DFT results

ordered W0.5Mo0.5S2 (P-6m2, #187), -2% uniaxial strain parallel to [11-20] by optB88-vdW => hole mass (harmonic mean over directions) 0.763 m_e, energy relative to the unstrained cell 5.035 meV/atom, uniaxial stress, positive in tension -4.508 GPa
α-quartz-type FePO4 (P3121) by SCAN (remark: not the ground state) => theoretical band gap 2.13 eV
FePdNiPt (P4/mmm) by vdW-DF-cx => net moment 1.13 μB/atom
K2NiF4-type dirubidium manganese tetrafluoride, (001)-plane biaxial strain: -0.75% by GGA-PBEsol => volume 17.2 Å³/atom
Sc2GaAlO6 (R3) by LAK => volume 10.6 Å³/atom
silver hydrogen difluoride (R-3m, #166), under 12 GPa pressure by GGA-PBEsol => density 6.207 g/cm³, mean distance to the nearest neighbour 1.435 Å, shortest distance from F to its first shell of neighbours 1.124 Å, longest distance from F to its first shell of neighbours 1.124 Å, change in volume -29.45 %
CuCoRu2 (Pmmm, #47) by GGA-PBEsol (remark: doubtful) => longest distance from Co to its first shell of neighbours 2.567 Å
Ga4Te (P-42_1c, #114) by PET-OMat-S (machine-learned potential) (remark: doubtful: it relaxed to a cell whose proportions differ from the given one's by over 8%) => volume 23.0 Å³/atom
SnHfS4 (P3m1, #156), sheared by +1.5% between the [1-100] and [11-20] axes by r2SCAN+D3(BJ) (remark: doubtful) => mean electron mass 0.56 m_e
TaTiO4 (Cmmm), +1.5% biaxial strain in the (100) plane, other dimensions held by GGA-PBE => mean distance to the nearest neighbour 2.028 Å, shortest distance from Ta to its first shell of neighbours 2.018 Å, longest distance from Ta to its first shell of neighbours 2.044 Å
ordered GaSe0.5S0.5 (P-6m2, #187) by PET-OMat-S+D3(BJ) (machine-learned potential) => energy of formation -0.63 eV/atom
Mn2Ca2N (P4/mmm, #123), biaxially strained by +1% in the (001) plane, cell otherwise fixed by GGA-PBEsol => net moment 0.00 μB/atom
dialuminum triselenide (P6_1, #169) by GGA-PBEsol => theoretical band gap 2.16 eV; vs observed: Al2Se3 (wurtzite, P63mc): band gap 3.1 eV (298 K)
TlPt2S3 (P-3m1, #164), (0001)-plane biaxial strain: -1.5% by SevenNet-l3i5 (machine-learned potential) => energy relative to the unstrained cell 3.102 meV/atom, mean in-plane stress, positive in tension -1.435 GPa
ordered AlP0.5Sb0.5 (R3m, #160), (0001)-plane biaxial strain: +1.6% by PET-MAD-S 1.6 (machine-learned potential) => lowest optical phonon at the zone centre (negative if imaginary) 75.49 cm⁻¹
FeRbCl3 (P6_3/mmc, #194) by r²SCAN => lattice constant a 7.114 Å, lattice constant c 5.883 Å, density 3.190 g/cm³, mean distance to the nearest neighbour 2.692 Å, shortest distance from Cl to its first shell of neighbours 2.475 Å, longest distance from Cl to its first shell of neighbours 2.475 Å; vs observed: a = 6.99, c = 5.95 Å (4.2 K, neutron powder diffraction)
ordered Sr0.5Ba0.5TiO3 (P4/mmm, #123), biaxially strained by +2% in the (001) plane, cell otherwise fixed by r2SCAN+D3(BJ) => energy relative to the unstrained cell 13.02 meV/atom, mean in-plane stress, positive in tension 8.086 GPa
AlCu2Ni (F-43m, #216), under 6 GPa pressure by PET-MAD-S 1.6 (machine-learned potential) => lowest optical phonon at the zone centre (negative if imaginary) 192.6 cm⁻¹
MoCrN2 (P3m1, #156), sheared by +0.75% between the [11-20] and [0001] axes by GGA-PBE (remark: doubtful) => density of states within about 0.2 eV of the Fermi level 0.576 states/eV per atom, energy relative to the unstrained cell 0.330 meV/atom, shear stress 1.533 GPa
Au3CsNI (P3m1, #156) by PET-OMAD-S (machine-learned potential) => energy of formation 0.10 eV/atom
zirconium(IV) telluride (P6_3/mmc, #194) by HSE03 => theoretical band gap 0.00 eV
AuSbTe2 (R3m) by GGA-PBE => density of states within about 0.2 eV of the Fermi level 0.598 states/eV per atom, mean Fermi velocity 8.055 10⁵ m/s
CaPdF6 (R-3), -1% biaxial strain in the (0001) plane by HSE06@PBE => theoretical band gap 4.50 eV
Ni5Pd3 (Pm, #6), biaxially strained by +2.4% in the (001) plane, cell otherwise fixed by MEAM (force field) => energy relative to the unstrained cell 18.70 meV/atom, mean in-plane stress, positive in tension 9.163 GPa